{"compound": "ordered Cd0.25Zn0.75Se", "space_group": "Amm2", "method": "PBE", "electron effective mass [m_e]": 0.08}
{"compound": "CrMnO4", "space_group": "P21/m", "method": "MACE-MPA-0 (machine-learned potential)", "bulk modulus [GPa]": 103}
{"compound": "ThAu2", "space_group": "P6/mmm", "system": "pressure: 6 GPa", "method": "r2SCAN+SOC", "N(E) within ~0.2 eV of EF [states/eV per atom]": 0.522, "mean Fermi velocity ⟨vF⟩ [10⁵ m/s]": 5.175}
{"compound": "Mg7Li", "space_group": "P-6m2", "system": "biaxial ε∥ = -1%, (0001) plane", "method": "PBEsol", "calculated energy gap [eV]": 0.00}
{"compound": "ordered AlP0.5Sb0.5", "space_group": "R3m", "system": "biaxial ε∥ = -1%, (0001) plane", "method": "PBEsol", "average volume per atom [Å³ per atom]": 24.3}
{"compound": "TiCrC2", "space_group": "P4/mmm", "method": "PBE", "remark": "doubtful", "N(E) within ~0.2 eV of EF [states/eV per atom]": 0.666, "mean Fermi velocity ⟨vF⟩ [10⁵ m/s]": 3.444}
{"compound": "cubic AlSb", "method": "LDA", "remark": "without LO-TO splitting", "highest phonon wavenumber at q = 0 (without LO–TO splitting) [cm^-1]": 316, "lab value": "highest zone-centre phonon = 319 cm⁻¹ (infrared reststrahlen reflectivity)"}
{"compound": "wurtzite CdSe", "space_group": "P63mc", "system": "started as wurtzite", "method": "HSE06@PBE", "calculated energy gap [eV]": 1.37, "lab value": "band gap = 1.7 eV (hexagonal)"}
{"compound": "LuBiGa2O6", "space_group": "P4/mmm", "method": "HSE06@PBE", "calculated energy gap [eV]": 3.57}
{"compound": "AgCu4", "space_group": "C2/m", "system": "biaxial ε∥ = -1%, (100) plane", "method": "EAM (force field)", "average volume per atom [Å³ per atom]": 12.9}
{"compound": "GeSSe", "system": "sheet, -2% biaxial strain in its plane", "method": "PBEsol", "remark": "doubtful: the k-mesh, or the interpolation on it, may be too coarse; without LO-TO splitting", "highest phonon wavenumber at q = 0 (without LO–TO splitting) [cm^-1]": 369}
{"compound": "TiWSi4", "space_group": "Amm2", "system": "biaxial ε∥ = -3.6%, (001) plane", "method": "PET-OMat-S (machine-learned potential)", "average volume per atom [Å³ per atom]": 13.7}